DFT results

We ran r2SCAN+rVV10 on BaCaBi$_3$ intermetallic (Imm2) and found that its volume is 35.5 Å³/atom.
When silver bismuth telluride (Ag$_3$BiTe$_4$) (C2/m) is calculated with r2SCAN+rVV10, the volume is 29.2 Å³/atom.
We ran r2SCAN+rVV10 on tantalum nickel selenide (Ta$_2$Ni$_3$Se$_8$) (Pbam) and found that its volume is 20.7 Å³/atom.
We ran r2SCAN+U on zirconium tin oxide (Zr$_2$SnO$_6$) (C2/m) and found that its volume is 11.6 Å³/atom.
When BiScTe3 (R3m) is calculated with vdW-DF-cx, the volume is 31.3 Å³/atom.
We ran r2SCANh on magnesium zinc tin oxide (Mg$_{15}$ZnSn$_{16}$O$_{48}$) (R3) and found that its volume is 11.2 Å³/atom.
When lanthanum bismuth oxide (La$_3$BiO$_2$) (I4/mmm) is calculated with r²SCAN, the volume is 23.9 Å³/atom.
We ran r²SCAN on β-BiF$_3$ (no spin) and found that its volume is 13.9 Å³/atom. When BiF3 (Fm-3m) is measured, the volume is 12.09 Å³/atom (295 K, diffraction).
When aluminum rhenium oxide (Al$_{31}$ReO$_{48}$) (R3) is calculated with r²SCAN, the volume is 8.6 Å³/atom.
When KCaNb2O6 (Cmmm) is calculated with r2SCAN+rVV10, the volume is 12.6 Å³/atom.
We ran r²SCAN on RbNi$_2$Al$_9$ intermetallic (P6/mmm) and found that its volume is 17.8 Å³/atom.
We ran HSE06+D3 on cesium lead bromide (CsPbBr$_3$) (Pnma) and found that its volume is 36.2 Å³/atom. When it is measured, the volume is 39.83 Å³/atom (diffraction).
We ran r²SCAN on AgAu4Sn (C2/m) and found that its volume is 18.4 Å³/atom.
When Be32TeSe31 (P-43m) is calculated with r²SCAN, the volume is 17.4 Å³/atom.
We ran r²SCAN on Y$_3$Si$_5$ON$_9$ (Pbcm) and found that its volume is 11.9 Å³/atom. In experiments on Y3Si5ON9 (Pbcm), the volume is 11.82 Å³/atom (150 K, diffraction).
We ran r2SCAN+rVV10 on ScTe4 (P4/mcc) and found that its volume is 31.2 Å³/atom.
When MnCo$_5$ intermetallic (P$\bar{3}$m1) is calculated with r²SCAN, the volume is 11.3 Å³/atom.
When kesterite-type Cu$_2$ZnSiSe$_4$ is calculated with HSE06+D3, the volume is 20.5 Å³/atom.
When Ba$_7$SnNb$_4$V$_4$O$_{24}$ (C2) is calculated with HSE06, the volume is 13.1 Å³/atom.
We ran r2SCAN+rVV10 on lead zirconium oxide (PbZr$_2$O$_2$) (I4/mmm) and found that its volume is 16.1 Å³/atom.
We ran r2SCAN+rVV10 on AuSb$_{15}$Si$_{16}$Te$_{48}$ (P1) and found that its volume is 32.2 Å³/atom.
We ran r2SCAN+rVV10 on Mg(OH)F (Pnma) and found that its volume is 8.9 Å³/atom. Experimentally, Mg(OH)F (Pnma) has a volume of 9.10 Å³/atom (diffraction).
When PdIn (Pm-3m) is calculated with r²SCAN, the volume is 17.4 Å³/atom.
When LaGeSbO$_6$ (P312) is calculated with r²SCAN, the volume is 13.3 Å³/atom.
When La$_{16}$FeO$_{16}$Se$_3$S$_8$ (Cm) is calculated with r²SCAN, the volume is 20.7 Å³/atom.
We ran r2SCANh on manganese tin niobium oxide (MnSn$_7$Nb$_8$O$_{28}$) (C2) and found that its volume is 14.2 Å³/atom.
When AgIn2AsSe2 (I-4m2) is calculated with r2SCAN+rVV10, the volume is 27.8 Å³/atom.
We ran r2SCAN+rVV10 on Ag$_2$HgGeTe$_2$S$_2$ (Pmn2$_1$) and found that its volume is 27.0 Å³/atom.
We ran r²SCAN on Zr$_2$VAl$_3$ intermetallic (R$\bar{3}$m) and found that its volume is 17.9 Å³/atom.
We ran r²SCAN on ruthenium iridium boride (Ru$_2$IrB$_2$) (P4/mbm) and found that its volume is 10.6 Å³/atom.
When ZrTi2S (Cmcm) is calculated with r²SCAN, the volume is 16.4 Å³/atom.
We ran r²SCAN on Tm$_3$Cu$_3$Bi$_4$ intermetallic (I$\bar{4}$3d) and found that its volume is 22.8 Å³/atom.